First-principles data

| Compound | Space group | System | Theory | Remark | Result | measured |
|---|---|---|---|---|---|---|
| TiCr2NbO8 | C222 | on the lattice of TiV2NbO8 | DFT-r2SCAN | - | mean nearest-neighbour (NN) spacing 1.934 Å; average distance from the Cr site to its 6 nearest neighbors 1.958 Å | - |
| SrNbNO₂ | Ima2, no. 46 | - | revM06 | - | calculated band gap Eg 4.60 eV | SrNbNO2 (alloy, I4/mcm): band gap = 1.9 eV (optical absorption edge) |
| montroydite (HgO) | Pnma | - | PBEsol+D3(BJ) | doubtful: it relaxed to a cell whose proportions differ from the given one's by over 8%; without LO-TO splitting | maximum zone-center phonon frequency (no LO-TO splitting) 459 1/cm | - |
| CB4Cl6O | R3m | +3% shear strain between [11-20] and [0001] | DFT (LDA) | doubtful: the result may have an error that comes from the set-up or the analysis | me* 1.91 m_0 | - |